* In3GaSe4 [R3m], -1% biaxial strain in the (0001) plane: rev-vdW-DF2 hole effective mass mh* harmonically averaged over directions 0.108 mₑ, total energy per atom referenced to zero strain 1.475 meV atom⁻¹, mean in-plane stress (negative in compression) -0.808 GPa
* B5AlN4P2 [R3], +0.5% biaxial strain in the (0001) plane: PET-MAD-S 1.6 (machine-learned potential) average volume per atom 9.0 A^3/atom
* Hf3Cu [P4/mmm]: HSE06 aggregate shear-wave velocity VS 2.157 km/s, Debye temperature from elastic constants 264.0 K
* Hf2PdC [Cmcm]: PBEsol average volume per atom 15.1 A^3/atom
* FeCo2Ge4 [C2/m], +1.6% biaxial strain in the (001) plane: MACE-MPA-0 (machine-learned potential) average volume per atom 15.1 A^3/atom
* CrRh2Sn [Fm-3m]: vdW-DF-cx theoretical E_gap 0.00 eV
* TaCo2 [Fd-3m]: HSEsol (remark: doubtful) average volume per atom 12.9 A^3/atom [experiment: volume 12.59 Å³/atom (diffraction)]
* Hg4SnS5 [R-3m], on the lattice of Pb4SnS5: vdW-DF-C09 D(E) averaged from about 0.2 eV below to about 0.2 eV above EF 0.279 states/eV per atom
* NaLaTl2I6 [R3]: PET-OMat-S (machine-learned potential) elastic tensor component C44 5.05 GPa, Poisson's ratio (Hill) 0.339, aggregate compressional wave velocity VP 1.887 km/s, aggregate shear-wave velocity VS 0.930 km/s, Debye temperature from elastic constants 86.03 K
* Nb6GaBi [Pm-3]: LDA (remark: doubtful: the average over energy may be far from the value at the Fermi level itself, and can even change the other way) D(E) averaged from about 0.2 eV below to about 0.2 eV above EF 1.424 states/eV per atom
* Ru2CuAl [P4/mmm]: r2SCAN ΔEf -0.16 eV atom⁻¹
* RuGe2 [Cmce]: r2SCAN D(E) averaged from about 0.4 eV below to about 0.4 eV above EF 0.560 states/eV per atom
* TiZrCoSi2 [C2/m]: PBEsol average volume per atom 14.6 A^3/atom
* MnWC2 [P63/mmc]: SevenNet-0 (machine-learned potential) K0 307 GPa
* Pd4CoNi4 [I4/mmm]: PBEsol+DMFT theoretical E_gap 0.00 eV
* Rb2ZnSnTe4 [I-42m]: PBEsol CBM effective mass 0.30 mₑ
* AgAuCl4 [C2/m]: HSE06+D3 average volume per atom 27.9 A^3/atom [experiment: AgAuCl4 (C2/c): volume 24.88 Å³/atom (diffraction)]
* Y10CdAg [Pmmm]: HSE06 D(E) averaged from about 0.4 eV below to about 0.4 eV above EF 1.224 states/eV per atom
* CuSnO2 [Imma]: r²SCAN+D3(BJ) (remark: not the ground state) ΔEf -0.94 eV atom⁻¹
* Pb2MnReO6 [Fm-3m]: r²SCAN-L magnetization M 0.46 μB per atom
* Li2Nb2Se3S [P3m1]: TASK theoretical E_gap 0.98 eV
* gadolinium cuprate [I4/mmm], -1.6% uniaxial strain along [100]: PBEsol c-axis length 11.81 Å, mass density 8.415 g/cm^3, avg. NN distance rNN 2.106 Å, d_min(Cu–first shell) 1.898 Å, longest center-to-vertex distance in the Cu coordination polyhedron 1.946 Å, mean transverse strain ε_trans 0.542 % [experiment: unstrained Gd2CuO4 (I4/mmm): a = 3.89, c = 11.8 Å (diffraction)]
* HfAl2F8 [C2/m], +1% biaxial strain in the (010) plane: SevenNet-0 (machine-learned potential) total energy per atom referenced to zero strain 1.135 meV atom⁻¹, mean in-plane stress (negative in compression) 1.298 GPa
* CsScTe2 [P63/mmc], on the lattice of RbScTe2: r2SCAN hole effective mass mh* harmonically averaged over directions 0.387 mₑ, modulus of rigidity (Hill average) 21.13 GPa, Young's modulus (Voigt–Reuss–Hill average) 54.05 GPa, elastic tensor component C11 59.83 GPa, elastic tensor component C12 26.75 GPa
* AgIn3P2Se2 [P-4m2]: M06-SX theoretical minimum direct band gap 1.048 eV
* hafnia [P42/nmc], -1.6% uniaxial strain along [110]: HSE06 theoretical minimum direct band gap 6.366 eV, total energy per atom referenced to zero strain 4.472 meV atom⁻¹, tension-positive uniaxial stress -7.955 GPa [experiment: unstrained HfO2 (phase not stated): smallest direct gap 5.9 eV]
* Ag12NiIn3 [P4/mmm], -1.2% uniaxial strain along [001]: MACE-MPA-0 (machine-learned potential) average volume per atom 18.3 A^3/atom
* AlHfTi2N4 [P2/m], on the lattice of ScHfTi2N4: r2SCAN avg. NN distance rNN 2.150 Å, average Al-site bond length (6 nearest neighbors) 2.116 Å
* ZrGe5As8 [I-4]: PET-MAD-S 1.6 (machine-learned potential) ΔEf 0.04 eV atom⁻¹
* Pb2Cd2SeTe3 [I4/mmm]: HSE06 theoretical E_gap 0.00 eV
* Ni2SnSb [P-6m2], +2.25% biaxial strain in the (11-20) plane: PET-OMat-S (machine-learned potential) total energy per atom referenced to zero strain 7.275 meV atom⁻¹, mean in-plane stress (negative in compression) 2.865 GPa
* Ti3Ir [Fm-3m]: r²SCAN+D3(BJ)-ATM (remark: not the ground state) ΔEf -0.63 eV atom⁻¹